{"formula": "Ti2Cr2GaS8", "sg": "#44", "case": "neutral gallium-on-chromium antisite (GaCr), 26-site supercell, all Δμ = 0 relative to the elemental phases", "xc": "DFT-PBEsol", "formation energy E_f [eV]": 0.55}
{"formula": "Ba3Cu2Si4", "sg": "#12", "case": "(001) facet, 8.7 Å thick film", "xc": "DFT-PBEsol", "surface formation energy [J/m²]": 0.90}
{"formula": "FeCo4Cu3", "sg": "#47", "xc": "DFT (r2SCAN)", "net spin moment [μ_B/atom]": 1.27}
{"formula": "2Ha-tantalum diselenide", "case": "oxygen dopant on a selenium site (OSe), 1 out of 16", "xc": "rVV10", "substitution energy E_sub [eV]": -2.35}
{"formula": "V8Co", "sg": "#139", "case": "(110) facet, 12.3 Å thick film", "xc": "DFT (r2SCAN)", "surface formation energy [J/m²]": 2.93}
{"formula": "La2PtAl3", "sg": "#166", "case": "neutral nitrogen interstitial (N_i), cell size N_atoms = 24", "xc": "DFT (r2SCAN)", "max. displacement of host atoms [Å]": 0.230}
{"formula": "MgPd2Cu", "sg": "P4/mmm", "xc": "DFT (r2SCAN)", "density of states within about 0.4 eV of the Fermi energy [states/eV per atom]": 0.247}
{"formula": "Hf2CN", "sg": "#141", "xc": "DFT-PBEsol", "mean atomic volume [Å³ per atom]": 11.8}
{"formula": "CuGaSiSe4", "sg": "#82", "case": "zinc dopant on a gallium site (ZnGa), 1 out of 5", "xc": "DFT-PBEsol", "substitution energy E_sub [eV]": 0.61}
{"formula": "Rb2CdZnF6", "sg": "#225", "xc": "DFT (r2SCAN)", "calculated width of the largest electronic gap close to E_F [eV]": 4.086, "calculated HOMO-LUMO gap [eV]": 4.086}
{"formula": "Mg4Pd3In", "sg": "#123", "case": "aluminum dopant on a magnesium site (AlMg), 1 out of 16", "xc": "hybrid DFT (HSE06)", "density of states within about 0.4 eV of the Fermi energy [states/eV per atom]": 0.288}
{"formula": "LaCo3CuC", "sg": "P6/mmm", "case": "Ge substituting for C, 1 in 6", "xc": "DFT (r2SCAN)", "density of states within about 0.4 eV of the Fermi energy [states/eV per atom]": 0.784}
{"formula": "IrNi5", "sg": "#38", "case": "(010) facet, 7.6 Å thick film", "xc": "DFT (LDA)", "remark": "doubtful: it includes the strain energy of another functional's geometry", "surface formation energy [J/m²]": 3.32}
{"formula": "Zr4GeSi", "sg": "#124", "case": "neutral germanium-on-silicon antisite (GeSi), cell size N_atoms = 24", "xc": "HSE12s", "density of states within about 0.4 eV of the Fermi energy [states/eV per atom]": 0.410}
{"formula": "MgBi2O6", "sg": "#136", "case": "manganese dopant on a bismuth site (MnBi), 1 out of 8", "xc": "hybrid DFT (HSE06)", "calculated width of the largest electronic gap close to E_F [eV]": 0.669, "calculated HOMO-LUMO gap [eV]": 0.669, "net spin magnetisation per cell [μB]": 2, "largest atomic spin magnetic moment [μB]": 2.747, "experimental value": "MgBi2O6 (P42/mnm): optical gap = 1.8 eV (at an unstated temperature, on a degenerate n-type polycrystal)"}
{"formula": "Sr2ScRuO6", "sg": "C2/m", "case": "neutral Sc-on-Sr antisite, 30-atom cell", "xc": "DFT (r2SCAN)", "remark": "not the ground state; doubtful", "net spin magnetisation per cell [μB]": 8}
{"formula": "Ti3Ir2NiInAl2", "sg": "#38", "xc": "DFT (r2SCAN)", "density of states within about 0.2 eV of the Fermi energy [states/eV per atom]": 0.240}
{"formula": "In2AlPSb2", "sg": "P3m1", "case": "neutral Sb vacancy (site 1 of 4), 48-atom cell, from the pure elements", "xc": "r2SCAN+D3(BJ)-ATM", "formation energy E_f [eV]": 2.40}
{"formula": "VTa2NbC4", "sg": "#119", "case": "neutral carbon vacancy (Vac_C) (next to 1 Nb, 3 Ta and 2 V), cell size N_atoms = 32", "xc": "DFT-PBEsol", "density of states within about 0.4 eV of the Fermi energy [states/eV per atom]": 0.437}
{"formula": "YSi", "sg": "Cmcm", "xc": "DFT (LDA)", "calculated band gap E_g [eV]": 0.00}
{"formula": "Y2Rh5As2", "sg": "#123", "case": "silver dopant on a rhodium site (AgRh) (14-fold site), 1 out of 20", "xc": "DFT-PBEsol", "density of states within about 0.4 eV of the Fermi energy [states/eV per atom]": 0.477}
{"formula": "V2CuAl", "sg": "#123", "case": "nickel dopant on a copper site (Ni_Cu), 1 out of 8", "xc": "DFT (r2SCAN)", "lattice parameter a [Å]": 3.539, "c [Å]": 4.159, "⟨d_NN⟩ (dopant site, 12-fold coordination) [Å]": 2.640, "volume change per atom [%]": -0.338}
{"formula": "Zr5NbC5", "sg": "#12", "case": "(100) facet, 14.7 Å thick film", "xc": "hybrid DFT (HSE06)", "density of states within about 0.2 eV of the Fermi energy [states/eV per atom]": 0.279}
{"formula": "LiCrBr4", "sg": "P2/m", "case": "sheet, 2 layers", "xc": "rVV10", "electron effective mass m* [m_0]": 1.08}
{"formula": "BaZnSe2", "sg": "P42/m", "xc": "DFT (LDA)", "hole conductivity effective mass (directional harmonic mean) [m_0]": 0.586}
{"formula": "elpasolite cesium sodium iron chloride", "case": "neutral chlorine vacancy (VCl), 30-site supercell, all Δμ = 0 relative to the elemental phases", "xc": "PET-OMat-S (machine-learned potential)", "formation energy E_f [eV]": 1.23}
{"formula": "SnGe4S2Se3", "sg": "R3m", "case": "(11-20) surface, 3.9 Å film", "xc": "hybrid DFT (HSE06)", "calculated band gap E_g [eV]": 1.64}
{"formula": "ZrNb3O6", "sg": "#148", "xc": "DFT (r2SCAN)", "lattice parameter a [Å]": 8.179, "c [Å]": 14.56}
{"formula": "Ti2Pt3S5Se5", "sg": "P3m1", "case": "neutral S-on-Ti antisite (next to 6 S), 45-atom cell, from the pure elements", "xc": "DFT (r2SCAN)", "remark": "doubtful: it includes the strain energy of another functional's geometry", "formation energy E_f [eV]": 5.84}
{"formula": "VW2GeSi5", "sg": "I4mm", "xc": "DFT (r2SCAN)", "density of states within about 0.2 eV of the Fermi energy [states/eV per atom]": 0.252}
{"formula": "Ge2Si5C", "sg": "#8", "case": "(010) facet, 5.5 Å thick film", "xc": "DFT (r2SCAN)", "remark": "doubtful: the cells may differ in a second way, such as a distortion that only some of them made, so their differences needn't come from the stated change", "shortest interatomic distance [Å]": 1.850}
{"formula": "ScCu2Zn10", "sg": "#2", "case": "neutral boron interstitial (B_i), cell size N_atoms = 26", "xc": "DFT (r2SCAN)", "max. displacement of host atoms [Å]": 0.723}